Within an optimally tuned hybrid (PBE-based), ordered Cs0.5Rb0.5Br [#225] is found to have a tuned fraction of short-range exact exchange of 49.0 % and a spread of the Wannier function used for tuning of 2.09 Å².

URuB [Pnma] (no spin) was studied in DFT (r2SCAN), where its volume per atom equals 14.5 Å³/atom.

Within hybrid DFT (HSE06), CsZnH3 [#194] is found to have a calculated electronic band gap of 2.76 eV.

Within DFT (r2SCAN), hexagonal Eu(OH)3 is found to have a volume per atom of 9.1 Å³/atom.

Within DFT (r2SCAN), LaVO4 [#181] is found to have a magnetic moment per atom of 0.00 μB/atom.

Within DFT (r2SCAN), LaAuSn [P63mc] is found to have a theoretical density of 9.19 g/cc, an energy relative to the most stable decomposition products of 16 meV per atom, a cohesive energy of 4.48 eV/atom and a N(E_F) of 0.08 per eV per atom.

PbMnCl6 [#148] was studied in r²SCAN+U, where its ΔH_f equals -1.08 eV/atom.

Cr2SbAsO6 [#146] was studied in hybrid DFT (HSE06), where its ΔH_f equals -1.82 eV/atom.

Li2MgNi4O8 [#12] was studied in DFT (r2SCAN), where its calculated electronic band gap equals 0.00 eV.

Within DFT (r2SCAN), Cu2CdSiS4 [Pmn21] is found to have a ΔH_f of -0.64 eV/atom.

Cs2NiBr6 [#225] was studied in r²SCAN+rVV10, where its magnetic moment per atom equals 0.00 μB/atom.

Within r²SCAN+rVV10, NbMoTe3I [#156] is found to have a ΔH_f of -0.43 eV/atom.

Within the learned potential PET-MAD, at its own relaxed structure and not DFT's, Li2Ca4W2O11 [#1] is found to have a volume from machine-learning force field relaxation without DFT refinement of 12.55 Å³/atom, a formation energy ΔE_f predicted by a machine-learned interatomic potential (MLIP) for its own relaxed structure of -2.802 eV/atom and an energy above the convex hull after relaxation with a machine-learned potential alone of 73 meV per atom.

Within DFT (r2SCAN), YPd2Ge2 [#139] is found to have a modulus of elasticity in shear of 40 GPa and a Young's modulus (Y) of 108 GPa.

Within hybrid DFT (HSE06), NdPS4 [#142] (remark: 4f levels left out) is found to have a calculated electronic band gap of 3.30 eV.

Within r²SCAN linear response, Monte Carlo, CoRuP [#62] (transition: Curie) is found to have a Curie point from linear-response theory of 527 K.

Within r²SCANh, Ba2Sr2Bi2O9 [#164] is found to have a volume per atom of 16.3 Å³/atom.

Within r²SCANh, InGaTe2 [C2/m] is found to have a calculated direct band gap of 1.19 eV and a theoretical density of 5.30 g/cc.

KYZrS4 [Pmma] was studied in r²SCAN+rVV10, where its volume per atom equals 28.2 Å³/atom.

KAlS2 [#33] was studied in HSEsol, where its calculated electronic band gap equals 4.77 eV.

AgHgSBr [#144] was studied in r²SCAN+rVV10, where its theoretical density equals 6.83 g/cc and its cohesive energy equals 2.42 eV/atom. In experiments on AgHgSBr (orthorhombic), the density is 6.59 g/cm³ (X-ray density).

Within DFT (PBE), fluorite-type PtIn2 is found to have a theoretical density of 10.38 g/cc, an energy relative to the most stable decomposition products of -36 meV per atom, a cohesive energy of 3.86 eV/atom and a N(E_F) of 0.41 per eV per atom. Measurements on it find a density of 10.94 g/cm³ (damiaoite, given as specific gravity).

Within DFT (r2SCAN), La4ThP3S2 [#139] is found to have a theoretical density of 5.95 g/cc, an energy relative to the most stable decomposition products of 18 meV per atom, a cohesive energy of 5.85 eV/atom and a N(E_F) of 0.39 per eV per atom.

ordered NaFeTe0.5Se1.5 [#5] was studied in DFT (r2SCAN), where its magnetic moment per atom equals 0.00 μB/atom.

Within r²SCANh, CuZn2GaSe4 [I-4] is found to have a ΔH_f of -0.76 eV/atom.

Within r²SCAN+rVV10, RbAgHgTe2 [#119] is found to have a volume per atom of 31.6 Å³/atom.

Within r²SCAN+U, NiTiO3 [#44] is found to have a magnetic moment per atom of 0.00 μB/atom. Measurements on NiTiO3 (R-3) find a saturation moment per atom of 0.446 μB (in a saturating field, 1.5 K, pulsed-field magnetisation).

RhI2Cl [#12] was studied in r²SCAN+rVV10, where its calculated electronic band gap equals 1.03 eV.

Within r²SCAN+rVV10, CrS [#66] is found to have a theoretical density of 3.68 g/cc, an energy relative to the most stable decomposition products of 135 meV per atom and a cohesive energy of 4.18 eV/atom. Measurements on CrS (monoclinic, C2/c) find a density of 4.09 g/cm³ (theoretical density). Measurements on CrS (phase not stated) find a cohesive energy of 824 kJ/mol (heats of formation).

Within DFT (r2SCAN), V2MoO8 [C2] is found to have a magnetic moment per atom of 0.00 μB/atom.

Within DFT (r2SCAN), Sc4NiPt6Ga6 [Im-3m] is found to have a ΔH_f of -1.00 eV/atom.

Within DFT (r2SCAN), Cu3Mg4ThO12 [Im-3] is found to have a ΔH_f of -1.87 eV/atom.